Simulation summary

When SrPd2Ge2 in No. 139 is calculated with r²SCAN, the resistivity at 300 K of a square wire 8 nm wide in r2SCAN is 35.5 μΩ cm. When PtRhTe2 in No. 160 is calculated with r2SCAN+rVV10, the formation energy is -0.27 eV/atom. We ran r2SCAN+rVV10 on anti-litharge copper iodide and found that its volume is 26.1 Å³/atom. In experiments on CuI (F-43m), the volume is 27.74 Å³/atom (diffraction). When Ca3PbSn2 in No. 123 is calculated with r²SCAN, the bulk modulus is 42 GPa. We ran HSE06 on Y2HfO5 in No. 63 and found that its electronic permittivity is 3.37, its lowest optical vibration at Γ is 75 cm⁻¹ and its highest vibration at Γ, with the longitudinal shift is 778 cm⁻¹. When AlAsO4 in Cmmm (compare: structure) is calculated with RPBE against the same structure, the energy in RPBE above the lower structure in its try's report is 144 meV per atom. We ran r²SCAN on Mg7Mo5Rh8 in No. 123 and found that its formation energy is -0.33 eV/atom. We ran r2SCAN+rVV10 on CaHgO2 in R-3m and found that its formation energy is -1.96 eV/atom. We ran r²SCAN on SrPdAg4 in No. 65 and found that its density is 8.28 g/cm³ and its states at Fermi level is 0.305 per eV per atom. When WSb2O6 in No. 42 is calculated with r2SCAN+D4, the volume is 13.9 Å³/atom. Experimentally, WSb2O6 (P-1) has a volume of 14.04 Å³/atom (295 K, diffraction). When CaAcTl2 in Fm-3m is calculated with linear response in PBEsol, the electron-phonon coupling λ is 0.76. When Dy2O2Te in I4/mmm is calculated with derived from HSE06 and from r2SCAN's bands with HSE06's correction to the gap (with spin-orbit coupling) (remark: 4f levels left out), the computed band gap with spin-orbit coupling is 1.70 eV. When Pt3Pb2Se2 in No. 59 is calculated with r2SCAN+rVV10, the volume is 22.3 Å³/atom. When Zn2GaTaN4 in No. 121 (temperature: 300, grain: 20) is calculated with Boltzmann equation in PET-OMAD (on a structure that the potential relaxed and DFT didn't), the free path beyond which half of the heat is carried at 300 K by the Boltzmann equation in a learned potential is 188.4 nm and the mean lattice thermal conductivity in grains of 20 nm at 300 K by the Boltzmann equation in a learned potential is 7.5 W/(m K). We ran PBEsol on BaMg2Hg2 in No. 139 and found that its volume is 27.4 Å³/atom. We ran r2SCAN+D4 on GeI2 in Pnma and found that its net magnetic moment is 0.00 μB/atom. When YbAg2Si2 in I4/mmm is calculated with PBEsol, the rise of pressure for each kelvin at fixed volume and 300 K by PBEsol is 4.01 MPa/K. When KBi(CO3)2 in No. 148 is calculated with DD-r2SCANH with spin-orbit coupling, the computed band gap is 5.99 eV. We ran rev-vdW-DF2 on PbCu2Te3 in No. 11 and found that its computed band gap is 0.00 eV. We ran r²SCAN on Bi2GeO5 in No. 36 and found that its density is 8.09 g/cm³, its energy above competing phases is 8 meV/atom and its cohesive energy is 4.36 eV/atom. When CuAl in No. 221 is calculated with a learned potential, harmonic, on a structure that the potential relaxed and DFT didn't, the lowest optical phonon at Γ (negative if imaginary) by a learned potential is 247 cm⁻¹, the highest phonon at Γ without the LO shift by a learned potential is 247 cm⁻¹, the lowest phonon among the waves that double the cell (negative if imaginary) by a learned potential is -62 cm⁻¹, the most imaginary phonon (negative, or 0 if there is none) by a learned potential is -62 cm⁻¹ and the top of the phonon spectrum by a learned potential is 316 cm⁻¹. We ran r2SCAN+rVV10, from the optical spectrum on Hf2In3CCl2 in P-3m1 (wavelength: 633, thickness: 10) and found that its plasma energy of the free electrons is 5.04 eV. When boron thiophosphate in No. 23 is calculated with r2SCAN+rVV10, the density is 2.17 g/cm³ and the cohesive energy is 4.05 eV/atom. Measurements on BPS4 (I222) find a density of 2.12 g/cm³ (α, orthorhombic, calculated from measured lattice parameters, X-ray). We ran r²SCAN on TcRhSi2 in Fm-3m and found that its formation energy is -0.61 eV/atom.